Simulation summary

An isolated sheet of NbSSe (space group P6₃mc) (4 ML) was studied in PBE+D3(BJ), where its average nearest-neighbor distance equals 2.508 Å, its thickness t measured between outermost atomic centres equals 21.15 Å and its mean interlayer distance equals 5.965 Å. Within EAM (force field), Ta8CoNi3 (space group P422) is found to have a Hill shear modulus of 50.11 GPa, an E_VRH of 136.4 GPa, a highest Gamma-point phonon wavenumber of the calculated cell of 302.8 1/cm, a mixing enthalpy with respect to I4/mcm Ta₂Co and I4/mcm Ta₂Ni of 0.325 meV/atom, an isotropic Poisson ratio (VRH) of 0.361 and a longitudinal wave velocity of the polycrystalline aggregate of 3.919 km s⁻¹. Within PBE+D3(BJ), the (100) surface of In2AlAs3 (space group Imm2) (8.4 Å film) is found to have a CBM depth below vacuum of 3.89 eV. GeN₂Sn(010) surface (space group Ima2) (film 11.7 angstroms in thickness) was studied in WC (remark: doubtful: it includes the strain energy of another functional's geometry), where its surface energy per unit area equals 1.16 J/m². Within rev-vdW-DF2, an isolated sheet of rhombohedral boron nitride (3 ML) is found to have a cleavage energy E_cl of 0.39 J/m². ClIn₂Sb (space group P-6m2) was studied in rev-vdW-DF2, where its lattice parameter a equals 4.888 Å, its unit-cell parameter c equals 15.11 Å, its crystallographic density D_x equals 4.111 g/cm3, its average nearest-neighbor distance equals 2.907 Å and its mean interlayer distance equals 7.552 Å. The N_O defect (next to 2 Hf) in HfZrO₄ (hafnium zirconate) (space group P-4m2) (sublattice concentration 1/16) was studied in HSE06@PBE, where its computed largest gap near E_F equals 3.136 eV, its computed energy gap between occupied and unoccupied states equals 1.677 eV, its total spin moment m_s of the cell equals 1 Bohr magnetons and its maximum local spin moment equals 0.231 Bohr magnetons. GeSi₅Sn₂ (space group Amm2) was studied in r2SCAN (remark: doubtful: the gap is so narrow that the bands may be inverted), where its directionally averaged hole effective mass (harmonic mean) equals 0.149 mₑ. A neutral Sb vacancy in Sb2S3 (space group R-3m) (under -0.5% of biaxial strain in the (0001) plane, 35-atom cell, Sb-rich) was studied in PBE+D3(BJ), where its defect formation enthalpy ΔH_f equals 1.86 eV. Within PBEsol, Hg₂Te₃Zn(010) surface (space group Imm2) (film 6.9 angstroms in thickness) (remark: doubtful: it includes the strain energy of another functional's geometry) is found to have a surface energy per unit area of 0.22 J/m². Within optB88-vdW, an isolated sheet of S₇SeSn₄ (space group Pm) (1L) (remark: doubtful) is found to have a CBM depth below vacuum of 5.40 eV. CoRh(11-20) surface (space group P-6m2) (film 7.9 angstroms in thickness) was studied in PBEsol, where its average nearest-neighbor distance equals 2.452 Å, its separation of the film's two opposite outermost atomic planes equals 6.551 Å and its min. internuclear distance equals 2.385 Å. Al₃BN₄ (space group P-6m2) was studied in PET-MAD-S 1.6 (machine-learned potential) (remark: doubtful: it includes the strain energy of another functional's geometry), where its formation energy equals -0.75 eV/atom. Within SevenNet-0 (machine-learned potential), the neutral v_Al defect (site 2 of 3) in Al₃Ga₂InN₆ (space group P3m1) (vs. pure elements, 36 atoms/cell) is found to have a defect formation enthalpy ΔH_f of 8.03 eV. A (10-10) slab of ZrGe (zirconium monogermanide) (space group P6₃/mmc) (film 9.9 angstroms in thickness) was studied in PBE, where its average nearest-neighbor distance equals 2.732 Å, its separation of the film's two opposite outermost atomic planes equals 8.445 Å and its min. internuclear distance equals 2.719 Å. Within MS2, a neutral Tl vacancy in Li3TlTe3 (space group Pm-3m) (28-atom cell, from the pure elements) (remark: doubtful: it includes the strain energy of another functional's geometry) is found to have a defect formation enthalpy ΔH_f of 1.58 eV. Within PBE, Pd₄Pt₂Si₃ (space group Amm2) is found to have a DOS within ~0.4 eV of E_F of 0.205 states/eV per atom. Within PW91, a neutral Ga-on-As antisite in CuPt-ordered Ga2PAs (space group R3m) (28-atom cell, from the pure elements) (remark: doubtful: it includes the strain energy of another functional's geometry) is found to have a defect formation enthalpy ΔH_f of 2.19 eV. Within LAK, a neutral Pb vacancy in Li3Pb (space group Fm-3m) (32-atom cell, Pb-rich) (remark: doubtful: it includes the strain energy of another functional's geometry) is found to have a defect formation enthalpy ΔH_f of 1.64 eV. A (11-20) slab of AlN₂Sc (thickness ≈ 8 Å, indexed as {110} in the underlying cubic cell, In substituted for the outermost Al) was studied in PBEsol, where its VBM depth below vacuum equals 3.68 eV. Within r2SCAN, the neutral v_B defect in AlB2-type zirconium boride (periodic cell with 24 atoms) is found to have a DOS within ~0.4 eV of E_F of 0.250 states/eV per atom. In6SbAs2P3 (space group P31m) was studied in revPBE+D3(BJ), where its computed E_g equals 0.00 eV. Within PBEsol, kotulskite (palladium monotelluride) is found to have a mean atomic volume of 21.0 Å3/atom. In the lab, PdTe (P63/mmc) shows a volume of 21.17 Å³/atom (diffraction). Within PET-MAD-S 1.6 (machine-learned potential), Li₂PtF₆ (lithium hexafluoroplatinate(IV)) (space group P4₂/mnm) is found to have a formation energy of -2.37 eV/atom.